DFT results

When PdNi5 (space group P-6m2) is calculated with PET-OMat-S (machine-learned potential), the elastic constant C44 is 48.50 GPa, the ν_VRH is 0.345, the longitudinal acoustic velocity (polycrystalline average) is 5.452 km/s, the transverse sound velocity v_t of the polycrystalline aggregate is 2.651 km/s and the Debye temperature Θ_D from the average sound velocity is 390.5 K.

When CsBi2F7 (space group Cmmm) (under an applied pressure of 5 GPa) is calculated with HSE, the calculated energy gap is 4.94 eV.

When AgPd2Sn (space group P4mm) is calculated with GGA-PBEsol, the near-Fermi-level density of states (DOS, window half-width ≈ 0.2 eV) is 0.500 states/eV per atom.

When MnNi4Ga3 (space group R-3m) is calculated with PET-OMat-S (machine-learned potential) (remark: without LO-TO splitting), the highest phonon wavenumber at q = 0 (without LO–TO splitting) is 235 cm⁻¹.

We ran WC on Zr2GaC (space group R3m) and found that its formation energy is -0.79 eV/atom.

We ran GGA-PBEsol on Cs2AgCl7 (space group I4/mmm) (+1.6% [001] uniaxial strain) and found that its atomic volume is 30.1 Å^3/atom.

When SrNiCuAl (space group R3m) is calculated with r²SCAN, the atomic volume is 20.3 Å^3/atom.

We ran LDA on ordered In0.75Al0.25P (space group R3m) (shear strain of +0.75% between the [11-20] and [0001] directions) and found that its calculated minimum vertical band gap is 0.891 eV. Measurements on In0.75Al0.25P (alloy, P63mc) find a band gap of 2.05 eV (nanostructure, 300 K, cathodoluminescence).

When Rb2AuF (space group R-3m) is calculated with GGA-PBEsol, the formation energy is -1.32 eV/atom.

When BaCaGa4O8 (space group Imm2) is calculated with PET-OMAD-S (machine-learned potential), the atomic volume is 13.9 Å^3/atom. When BaCaGa4O8 (Imm2) is measured, the volume is 14.01 Å³/atom (293 K, diffraction).

When La2YSn (space group P4/mmm) is calculated with r²SCAN, the near-Fermi-level density of states (DOS, window half-width ≈ 0.2 eV) is 1.181 states/eV per atom, the average Fermi velocity is 3.230 10⁵ m/s, the polarization-averaged intraband plasma energy is 3.479 eV, the basal-plane Drude plasma energy ħω_p is 3.448 eV, the c-axis unscreened plasma energy is 3.541 eV and the mean ρ_0 × λ over crystal directions is 16.61 10⁻¹⁶ Ω m².

We ran HSE on Cd3S2Se (space group C2/c) and found that its calculated minimum vertical band gap is 0.738 eV.

We ran HSE on D03 Fe3Ge (remark: doubtful: the run may have ended in a false, metastable or unconverged electronic or spin state) and found that its softest optical mode frequency at q = 0 (negative if unstable) is 164.9 cm⁻¹.

We ran GGA-PBEsol on Zr3Mg (space group Pmmm) and found that its formation energy is 0.03 eV/atom.

We ran r²SCAN on Ba5Ta4O15 (space group P-3m1) (ε_biax = +3% in the (0001) plane) and found that its lattice parameter along the a axis is 5.974 Å, its cell parameter along the c axis is 11.61 Å, its mass per unit volume is 7.640 g/cm³, its average nearest-neighbor distance ⟨d_NN⟩ is 2.109 Å, its minimum first-shell coordination distance d_min of Ba is 2.705 Å and its first-shell Ba bond distance (max.) is 3.031 Å. As measured, unstrained Ba5Ta4O15 (P-3m1) has a = 5.789, c = 11.82 Å (298 K, powder X-ray diffraction).

When KMgCdInSe2S2 (space group C2) is calculated with HISS, the calculated energy gap is 2.91 eV.